Calculated properties

With DFT-PBE, we obtain for SrPb (No. 123) a V/N of 35 A^3/atom. Measurements on SrPb (Cmcm) find a volume of 35.66 Å³/atom (diffraction).
With DFT-PBEsol, we obtain for LuNiPb (P-62m) a V/N of 19 A^3/atom.
With DFT-r2SCAN, we obtain for GdTaOs2 (No. 225) a V/N of 18 A^3/atom.
With DFT-r2SCAN, we obtain for La2Co3Si (No. 166) a V/N of 17 A^3/atom.
Calculations on LaPtSi3 (I4mm) with DFT-r2SCAN yield a V/N of 18 A^3/atom.
Calculations on Ra3BiMn3N3 (No. 69) with DFT-r2SCAN yield a V/N of 23 A^3/atom.
With DFT-r2SCAN, we obtain for gallium(I) iodide (GaI) (No. 225) a V/N of 36 A^3/atom.
Calculations on GdLuS3 (Cmcm) with r²SCAN+rVV10 yield a V/N of 22 A^3/atom.